Computed values

Crystal, Space group, Case, Theory, Remark, Result, expt.
Hf3Mo2C3N2, I4/mmm, -, DFT-PBEsol, -, volume per atom 11.1 Å³/atom, -
ilmenite-type zinc metasilicate, -, -1% biaxial strain parallel to (10-10), DFT-HSE06, -, CBM effective mass 0.37 m₀, -
K2CdGeSe3S, Cm, -, DFT-HSE06, -, theoretical energy gap 3.03 eV, -
Hf4SnS9Se, P3m1, at 8 GPa, HSE06+D3, -, a 3.530 Å; lattice constant c 27.14 Å; density 6.806 g/cm3; nearest-neighbor distance averaged over all atoms 2.504 Å; minimum distance from Se to its nearest neighbors 2.607 Å; largest Se–ligand distance in the first coordination shell 2.607 Å, -
Ag5Au2, I4/mmm, -, DFT-HSE06, -, volume per atom 17.6 Å³/atom, -
C18H8N4Te2, C2/m, under 1 GPa, r2SCAN+D3(BJ), -, volume per atom 10.3 Å³/atom, -
manganese tetraboride (MnB4), Pnnm, +0.75% axial strain in the [100] direction, DFT-PBEsol, -, volume per atom 7.2 Å³/atom, unstrained MnB4 (C2/m): volume 7.33 Å³/atom (diffraction)
CrGeAl2, I4/mmm, under 20 GPa, BEEF-vdW, -, magnetic moment 0.00 μB/atom, -
CoAg6Al, P4/mmm, "biaxially strained by +2.25% in the (001) plane, cell otherwise fixed", DFT-PBEsol, -, mean density of states in a window of roughly ±0.4 eV centred on EF 0.625 states/eV per atom; maximum spin magnetic moment on a single atom 1.726 μ_B; E_strain 12.12 meV/atom; direction-averaged in-plane stress σip (positive for tension) 5.241 GPa, -
Ag2CuNTe4, P-42c, -, DFT (LDA), doubtful: it includes the strain energy of another functional's geometry, energy per atom referenced to the I-4 atomic arrangement 4.613 meV/atom, -
Ta2MnAu9, P4/mmm, -, DFT-PBEsol, -, spin polarisation of the electronic states near the Fermi level -14.91 %; maximum spin magnetic moment on a single atom 4.245 μ_B, -
Ba2ZrS2Te2, I4/mmm, -3% axial strain in the [001] direction, DFT-HSE06, -, theoretical direct band gap 0.544 eV; E_strain 7.225 meV/atom; stress along the uniaxial loading direction (positive for tension) -2.503 GPa, -
LuPd3B, Pm-3m, -, DFT-HSE06, -, theoretical energy gap 0.00 eV, -
Pt7AuSn, Imm2, -, SCAN+rVV10, -, ΔEf -0.11 eV atom⁻¹, -
Pd2Ga, C2/m, -, DFT-r2SCAN, -, ΔEf -0.59 eV atom⁻¹, "Pd2Ga (Pnma): formation enthalpy -193 kJ/mol, or -0.667 eV per atom (give or take 0.021, by high-temperature direct synthesis calorimetry)"
Mo8Pd, I4/mmm, -, SevenNet-0 (machine-learned potential), -, volume per atom 15.8 Å³/atom, -
PbTiTeO6, P-6c2, -, MACE-MPA-0 (machine-learned potential), without LO-TO splitting, highest phonon wavenumber at q = 0 (without LO–TO splitting) 683 cm-1, -
CaCoGa6, P4/mmm, -, DFT-r2SCAN, doubtful, lattice constant c 8.237 Å, -
Sn2TiS4Se2, P3m1, -, PET-MAD-S 1.6+D3(BJ) (machine-learned potential), -, volume per atom 22.7 Å³/atom, -
Pb3P2O8, C2/m, -, DFT-HSE06, -, theoretical energy gap 4.63 eV, -
β-BaCu2S2, -, sheared by +1.8% between the [001] and [100] axes, MACE-MPA-0 (machine-learned potential), without LO-TO splitting, highest phonon wavenumber at q = 0 (without LO–TO splitting) 256 cm-1, -
MgVN2, P63/mmc, at the lattice parameters of MgMoN2, DFT-HSE06, doubtful, theoretical energy gap 0.42 eV, -
C2H12N12O4, C2/c, under 3 GPa, HSE06+D3, -, theoretical energy gap 3.26 eV, -
CsBaP, F-43m, -, DFT-PBEsol, doubtful, average ε∞ 7.807; directionally averaged long-wavelength refractive index 2.794, -